Computed values

## cubic CsPbBr3, -0.5% axial strain in the [110] direction
r2SCAN meta-GGA results
CBM effective mass: 0.23 m0

## C49 HfGe2
DFT-LDA results
near-Fermi-level density of states (DOS, window half-width ≈ 0.2 eV): 0.292 states/eV per atom

## monoclinic CdSn2O2Br2 (space group C2/m)
rev-vdW-DF2 results
average volume per atom: 22.7 Å³ per atom

## orthorhombic ZrV2WN2 (space group Pmma)
HSE12s results
remark: doubtful: it includes the strain energy of another functional's geometry
total energy with respect to the P4mm-ordered phase: -61.02 meV/atom

## D03 Fe3Al, +1.5% strain along the [110] axis, no transverse cell relaxation
LDA (VWN) results
magnetic moment per atom: 1.39 Bohr magnetons per atom
experiment: unstrained Fe3Al (Fm-3m): saturation moment per atom 1.3 μB

## monoclinic Li2SnTe3 (space group Cc)
HSE06 hybrid DFT results
calculated density: 4.375 g/cm^3
mean nearest-neighbour distance: 2.732 Å
a: 7.761 Å
lattice parameter b: 13.71 Å
lattice constant c: 7.694 Å
lattice parameter β (conventional cell): 107.1 deg

## monoclinic TiMn2S6 (space group C2/m), at 4 gigapascals
r²SCAN+rVV10 results
average volume per atom: 17.4 Å³ per atom

## tetragonal In3N2As (space group I4/mmm)
DFT (PBEsol) results
near-Fermi-level density of states (DOS, window half-width ≈ 0.2 eV): 0.275 states/eV per atom

## triclinic ordered Ta1.5Nb0.5O5 (space group P1), +3% axial strain in the [100] direction
r2SCAN meta-GGA results
average volume per atom: 12.2 Å³ per atom

## trigonal Gd2CN2O2 (space group P-3m1)
DFT (PBEsol) results
a: 3.754 Å
lattice constant c: 8.168 Å
calculated density: 6.437 g/cm^3
mean nearest-neighbour distance: 1.818 Å
shortest Gd–neighbor distance in the first coordination shell: 2.255 Å
longest Gd bond length in the first coordination shell: 2.575 Å
experiment: a = 3.781 Å (powder X-ray diffraction)

## monoclinic ordered AgCdIn0.5Ga0.5 (space group Pm), (001) plane strained biaxially by +1.2%
HSE06 hybrid DFT results
remark: doubtful: it relaxed to a cell whose proportions differ from the given one's by over 8%
calculated electronic band gap: 0.00 eV

## orthorhombic ordered Mg0.5Cd0.5Te (space group Amm2), +3% axial strain in the [010] direction
r2SCAN meta-GGA results
strong-absorption onset (α = 10 μm⁻¹): 2.805 eV
optical reflectance for 589 nm light: 22.56 %
refractive index n (λ = 589 nm): 2.797
extinction coefficient at 589 nm: 0.174
refractive index n (λ = 193 nm): 1.720
extinction coefficient at 193 nm: 2.487

## cubic ScRhNiSn (space group F-43m)
DFT (PBEsol) results
average volume per atom: 15.6 Å³ per atom

## CrMn2Ni (space group Fm-3m)
DFT (PBEsol) results
remark: doubtful: the cell is unstable against strain in DFT
bulk modulus: 178 GPa

## trirutile Li2TiF6
evGW@r²SCAN results
calculated electronic band gap: 11.33 eV

## tetragonal MnFePtNi9 (space group P4mm), (001) plane strained biaxially by -2.4%
DFT (PBEsol) results
magnetic moment per atom: 0.94 Bohr magnetons per atom

## rhombohedral Mg4Au3Ga (space group R-3m)
PET-OMAD-S (machine-learned potential) results
E_f: -0.49 eV/atom

## Ti4W5 (space group I4/mmm)
DFT-LDA results
average volume per atom: 15.4 Å³ per atom

## monoclinic GeBiSbTe4 (space group Cm), (100) plane strained biaxially by -2.4%
r²SCAN+rVV10 results
average volume per atom: 31.5 Å³ per atom

## hexagonal Au2SnSb (space group P-6m2)
DFT (PBEsol) results
calculated electronic band gap: 0.00 eV

## LiH3NBr (space group P21), on the lattice of LiH3NI
r²SCAN+D3(BJ) results
harmonic mean of the directional hole effective masses: 2.059 m0

## ScAlN2 (space group Cm)
DFT-LDA results
CBM effective mass: 0.22 m0

## MgGe2O5 (space group Cmcm)
DFT-LDA results
CBM effective mass: 0.30 m0

## cubic Mg4Rh8Al3Si (space group Pm-3m)
OFR2 results
remark: doubtful
near-Fermi-level density of states (DOS, window half-width ≈ 0.4 eV): 0.264 states/eV per atom

## triclinic C4Br4S3 (space group P-1)
rVV10 results
remark: doubtful
CBM effective mass: 1.45 m0

## monoclinic C3H6N6O5 (space group P2_1/c)
rVV10 results
softest optical mode frequency at q = 0 (negative if unstable): 35.58 1/cm

## tetragonal W2MnRu3 (space group P4/mmm)
PET-OMat-S (machine-learned potential) results
remark: not the ground state
bulk modulus: 219 GPa

## orthorhombic La3Pd4Ga4 (space group Immm), using the La3Pd4Si4 cell parameters
HSE06 hybrid DFT results
near-Fermi-level density of states (DOS, window half-width ≈ 0.4 eV): 0.597 states/eV per atom

## orthorhombic InAl2B2Sb4As (space group Imm2)
vdW-DF-C09 results
harmonic mean of the directional hole effective masses: 0.153 m0

## monoclinic Cs4HClBr2 (space group P2/m)
HSE06 hybrid DFT results
calculated electronic band gap: 4.35 eV

## tetragonal NiIrCu6 (space group P4/mmm), (001) plane strained biaxially by +2%
WC results
near-Fermi-level density of states (DOS, window half-width ≈ 0.2 eV): 0.665 states/eV per atom

## rhombohedral MnTe2 (space group R-3m)
r²SCAN+rVV10 results
a: 3.889 Å
lattice constant c: 36.72 Å
calculated density: 6.425 g/cm^3
mean nearest-neighbour distance: 2.714 Å
shortest Mn nearest-neighbor distance: 2.713 Å
experiment: MnTe2 (Pa-3): density 6.15 g/cm³ (from lattice constant)